DFT results

LaAuAl in C2/m, monoclinic by DFT (r2SCAN) => Debye temperature from elastic constants 189.1 K
Na₂ZnSiTe₄ in I4̄, tetragonal by SCAN0 => calculated band-gap energy 3.30 eV
C₈H₁₈N₂O₄ in C2/m, monoclinic by rVV10 (remark: without LO-TO splitting) => ω_max(Γ) 3046 cm-1
Ru₃CuAl₄ in Cmmm, orthorhombic by DFT-PBEsol => average volume per atom 13.2 Å^3/atom
stannite Cu₂ZnGeSe₄ in I4̄2m, tetragonal, +2.25% biaxial strain in the (110) plane by DFT (r2SCAN) => out-of-plane strain ε⊥ for the (110) orientation -1.594 %
BaYAg4 in F-43m by PET-OMAD-S (machine-learned potential) (remark: without LO-TO splitting) => ω_max(Γ) 171 cm-1
SnGe in Pmma, orthorhombic by MS2 => electronic density of states near the Fermi level (within about 0.4 eV) 0.096 states/eV per atom
P₁₃C₂ in R3̄m, rhombohedral by DFT-PBEsol => softest optical mode frequency at q = 0 (negative if unstable) -151.8 cm-1
MnCr₂GeS₆ in R3, rhombohedral, R3 order with 75% unlike pairs by DFT (r2SCAN) => electronic density of states near the Fermi level (within about 0.4 eV) 0.289 states/eV per atom, spin polarization near the Fermi level 29.53 %, highest spin magnetic moment among all atomic sites 4.205 Bohr magnetons, relative energy taking the R3 atomic ordering with 100% unlike-species pairs as zero 1.069 meV per atom
Fe₃Ni₇ in C2/m, monoclinic by DFT-PBEsol (remark: without LO-TO splitting) => ω_max(Γ) 286 cm-1
WSn₃S₂Se₆ in P3m1, trigonal by DFT (LDA) (remark: doubtful: it includes the strain energy of another functional's geometry) => heat of formation -0.31 eV/atom
CO₂ in P4₂/mnm, tetragonal by HSE06+D3 (remark: doubtful: two programs disagree under rVV10) => average volume per atom 15.1 Å^3/atom; vs observed: CO2 (Pa-3): volume = 14.82 Å³/atom (150 K, diffraction)
Hf₂PtSi₂ in Immm, orthorhombic by DFT-PBEsol => density 12.47 g/cm3, average distance from each atom to its closest neighbor 2.517 Å, cell parameter a 3.771 Å, length of lattice vector b 5.341 Å, unit cell dimension c 8.044 Å, mean bond length between the Hf site and its 15 nearest neighbours 3.047 Å
ZrTi2PdNi3P4 in Pm, +1.5% biaxial strain in the (001) plane by CHGNet 0.3.0 (machine-learned potential) => average volume per atom 14.5 Å^3/atom
GeH₃Cl in Cmc2₁, orthorhombic, -1% biaxial strain in the (001) plane by HSE06+D3 => average electron effective mass 0.56 m₀
InAu2Sb in Pm by hybrid DFT (HSE06) => electronic density of states near the Fermi level (within about 0.4 eV) 0.339 states/eV per atom
Ga₂B₂N₃Sb in P3m1, trigonal by DFT (LDA) => electronic density of states near the Fermi level (within about 0.2 eV) 0.180 states/eV per atom
SrCaCu4O4 in I-4m2, +4.5% shear strain between [100] and [001] by DFT (r2SCAN) => hole effective mass mh* harmonically averaged over directions 0.720 m₀, energy relative to the unstrained structure 2.380 meV per atom, τ 1.229 GPa
Nb₃P₄ in Immm, orthorhombic by optB86b-vdW => average volume per atom 15.6 Å^3/atom
Hf₂IrAl₅ in C2/m, monoclinic, on the lattice of Ti2IrAl5 by DFT (r2SCAN) => average distance from each atom to its closest neighbor 2.749 Å, mean bond length between the Hf site and its 12 nearest neighbours 2.787 Å
rock-salt GaTe in Fm-3m by DFT (LDA) => electronic density of states near the Fermi level (within about 0.2 eV) 0.376 states/eV per atom, average Fermi velocity 12.03 10⁵ m/s
cubic perovskite SrFeO₃ in Pm3̄m, cubic by PBEsol+DMFT => max. long-lived d moment (PM state) 3.710 Bohr magnetons, largest instantaneous d-electron local moment 3.877 Bohr magnetons
LaAlSiO in P6₃mc, hexagonal, at 5 GPa by PET-OMat-S+D3(BJ) (machine-learned potential) => average volume per atom 18.3 Å^3/atom
CdHgZn4S6 in P3m1 by DFT-PBEsol => hole effective mass mh* harmonically averaged over directions 0.453 m₀
CsK₂MnSe₄ in I4̄2m, tetragonal, spins up-up-down by MS1 => net spin moment 0.08 μ_B/atom
Sr2GeO2Te2 in C2/m, at 6 GPa by B3PW91 => calculated smallest direct gap 2.000 eV
Ag₂HgSnS₃Se in Cm, monoclinic by DFT (r2SCAN) => threshold energy for strong absorption (10 per micrometer) 1.726 eV, optical reflectivity at a wavelength of 589 nm 25.54 %, 589 nm refractive index 2.822, extinction coefficient κ (λ = 589 nm) 0.743, 193 nm refractive index 2.311, extinction coefficient κ (λ = 193 nm) 1.572
Sr₃AsClBr₂ in P4/mmm, tetragonal, -0.5% biaxial strain in the (001) plane by DFT (r2SCAN) => hole effective mass mh* harmonically averaged over directions 0.419 m₀, energy relative to the unstrained structure 0.603 meV per atom, average in-plane normal stress (+ tensile, − compressive) -0.469 GPa
CdMnO3 in I4/mcm by WC (remark: not the ground state) => net spin moment 0.60 μ_B/atom
LiNbO3-type ZnSnO₃ in R3c, rhombohedral, +1.5% biaxial strain in the (11-20) plane by PBE0 => calculated band-gap energy 3.65 eV; vs observed: unstrained ZnSnO3 (R3c): band gap = 3.4 eV
Gd₄SnPTe₂ in Cmmm, orthorhombic, P2/m order with 62% unlike pairs by DFT (r2SCAN) => electronic density of states near the Fermi level (within about 0.4 eV) 0.424 states/eV per atom, spin polarization near the Fermi level -8.84 %, highest spin magnetic moment among all atomic sites 7.086 Bohr magnetons, relative energy taking the P2/m atomic ordering with 46% unlike-species pairs as zero 54.29 meV per atom
InB2N3 in P63/m, at 1 GPa by B1WC => calculated band-gap energy 2.95 eV